trigonal B$_{4}$P$_{2}$AsSb (P3m1) by r2SCAN -> average volume per atom 13.7 Å^3/atom
tetragonal CsRbRuCl$_{4}$Br$_{2}$ (I$\bar{4}$m2) by PET-OMat-S (machine-learned potential) -> bulk elastic modulus 10 GPa
monoclinic Ag$_{2}$MgSnSTe$_{3}$ (Cc) by PET-OMAD-S (machine-learned potential) (remark: without LO-TO splitting) -> highest phonon wavenumber at q = 0 (without LO–TO splitting) 331 cm-1
hexagonal chromium titanium aluminum carbide (P6$_{3}$/mmc), -1% axial strain in the [0001] direction by HISS -> mean density of states in a window of roughly ±0.4 eV centred on E$_{F}$ 0.186 states/eV per atom, electron spin polarization in an energy window around E$_{F}$ -13.30 %, maximum atom-resolved spin moment 2.307 μB
C6H3F3 (C2/c), at 3 GPa by r2SCAN+D3(BJ)-ATM -> computed band-gap energy 4.55 eV
ErPSe4 (I41/amd) by HSE06 (remark: doubtful) -> computed band-gap energy 0.30 eV
trigonal intermetallic Co$_{3}$Zn$_{2}$Pb (P$\bar{3}$m1) by optPBE-vdW -> ΔH$_{f}$ 0.23 eV atom⁻¹
monoclinic gallium hafnium oxide (Ga$_{2}$Hf$_{2}$O$_{7}$) (C2/m) by PBEsol -> CBM effective mass 0.41 m0
cubic intermetallic Mn$_{2}$CoPb (F$\bar{4}$3m) by PET-OMat-S (machine-learned potential) (remark: without LO-TO splitting) -> highest phonon wavenumber at q = 0 (without LO–TO splitting) 206 cm-1
Ge$_{2}$S$_{3}$Te, isolated sheet, biaxially strained in plane by +0.8% by SCAN+rVV10 -> electron work function 5.48 eV
orthorhombic indium gallium aluminum phosphide (InGa$_{2}$Al$_{2}$P$_{5}$) (C222$_{1}$) by vdW-DF-C09 -> computed minimum direct band gap 1.536 eV
CaSn2O5 (C2/c) by PET-OMat-S+D3(BJ) (machine-learned potential) -> average volume per atom 14.2 Å^3/atom
tetragonal lithium yttrium oxide (LiYO$_{2}$) (P4/nmm) by LDA -> computed minimum direct band gap 1.333 eV
A15 tantalum metal by AM05 -> mean density of states in a window of roughly ±0.2 eV centred on E$_{F}$ 0.959 states/eV per atom
tetragonal intermetallic Fe$_{7}$Co$_{5}$PtNi (P4mm), 20 GPa by revTPSS -> mean density of states in a window of roughly ±0.4 eV centred on E$_{F}$ 0.837 states/eV per atom, electron spin polarization in an energy window around E$_{F}$ -64.20 %, maximum atom-resolved spin moment 2.785 μB
orthorhombic Y$_{4}$SnPTe$_{2}$ (Imma) by r2SCAN+rVV10 -> average volume per atom 27.8 Å^3/atom
V5MnSi2 (P-4m2), +0.75% uniaxial strain along [001] by PBEsol -> mean density of states in a window of roughly ±0.2 eV centred on E$_{F}$ 0.698 states/eV per atom, E$_{strained}$ − E$_{unstrained}$ 0.834 meV per atom, tension-positive uniaxial stress 2.966 GPa
orthorhombic manganese tetraboride (Immm), ++− spin pattern by HSE06 (remark: doubtful: it includes the strain energy of another functional's geometry) -> energy relative to the ferromagnetically initialized state -17.21 meV per Mn atom
In5Ga2PSb6 (R3m) by r2SCAN -> a-axis lattice constant 4.488 Å, unit-cell parameter c 77.03 Å, ρ$_{calc}$ 5.468 g/cm^3, average distance from each atom to its closest neighbor 2.699 Å, minimum distance from In to its nearest neighbors 2.685 Å, largest In–ligand distance in the first coordination shell 2.846 Å
hexagonal indium gallium oxide (InGaO$_{3}$) (P6$_{1}$), -2% axial strain in the [0001] direction by PET-MAD-S 1.6 (machine-learned potential) -> average volume per atom 15.6 Å^3/atom [measured: unstrained InGaO3 (P63/mmc): volume = 11.42 Å³/atom (diffraction)]
cubic intermetallic Ta$_{7}$Fe (Im$\bar{3}$m) by PBEsol -> average volume per atom 16.7 Å^3/atom
orthorhombic gallium aluminum arsenide (GaAl$_{5}$As$_{6}$) (Pmm2), 1 GPa by GFN1-xTB (tight binding) -> average volume per atom 21.7 Å^3/atom
Mn6Si3Ge (R3m), at 3 GPa by SOGGA -> mean density of states in a window of roughly ±0.2 eV centred on E$_{F}$ 0.923 states/eV per atom, electron spin polarization in an energy window around E$_{F}$ 64.10 %, maximum atom-resolved spin moment 1.011 μB
tetragonal Ta$_{4}$Ru$_{2}$NiPdSn$_{4}$ (I$\bar{4}$) by r2SCAN -> average volume per atom 19.2 Å^3/atom